DFT results

formula & symmetry & functional & atomic volume [A^3/atom] & experiment \\
\hline
CaFe4Sb12 & Im-3 & RPBE & 23.5 & - \\
Ba4B11O20F & Cmc21 & HSE06+D3 & 11.8 & volume 12.04 Å³/atom (296 K, diffraction) \\
MgFe2O4 & Imma & vdW-DF-cx & 10.3 & MgFe2O4 (P4122): volume 9.98 Å³/atom (diffraction) \\
monoclinic indium orthotantalate & - & PBEsol, at 300 K with vibrations, on the crystal relaxed again in that & 12.2 & volume 11.98 Å³/atom (diffraction) \\